DFT results

compound	space group	case	method	volume [Å³ per atom]	experimental value
CrIr3	Pm-3m	-	LDA	13.3	-
monoclinic ordered In0.5Ga0.5As0.25Sb0.25P0.5	Pm	P = 2 GPa	HISS	24.5	-
orthorhombic NaLi2Zr3Rh3Sn3	Imm2	P = 12 GPa	r²SCAN	15.9	-
hexagonal TaCuNi	P63/mmc	-	HSE06	13.4	-
Ca3Zn3S5Se	P3m1	-	GGA-PBEsol	24.8	-
InGaAl2N4	P-42m	-1% biaxial strain in the (001) plane	PBEsol+D3(BJ)	11.7	-
monoclinic In5GaAs2Sb4	C2	under biaxial strain of +4.5% in the (001) plane	HISS	32.7	-
Sc6Ga2N	Fm-3m	-	r²SCAN	18.9	-
beta-strontium cyanamide	R-3m	P = 6 GPa	GGA-PBEsol	15.6	SrCN2 (R-3m) at ambient pressure: volume = 17.12 Å³/atom (293 K, diffraction)
tetragonal In2AlNAs2	I-4m2	-	PET-OMat-S (machine-learned potential)	22.5	-
AgAlS2	C2	-	PET-OMAD-S (machine-learned potential)	21.2	AgAlS2 (P3m1): volume = 18.14 Å³/atom (diffraction)
trigonal NiCu2	P-3m1	-	EAM (force field)	11.5	-
hexagonal NaBeAs	P-6m2	-	r²SCAN	19.0	NaBeAs (P63/mmc): volume = 18.85 Å³/atom (diffraction)
trigonal ScGaAlN3	P3m1	under biaxial strain of +1.5% in the (0001) plane	TM	10.0	-
cubic Ta3Te	Pm-3n	-	HSE06	18.1	-
orthorhombic CaGe	Cmcm	under biaxial strain of +1.5% in the (001) plane	MACE-MPA-0 (machine-learned potential)	25.5	-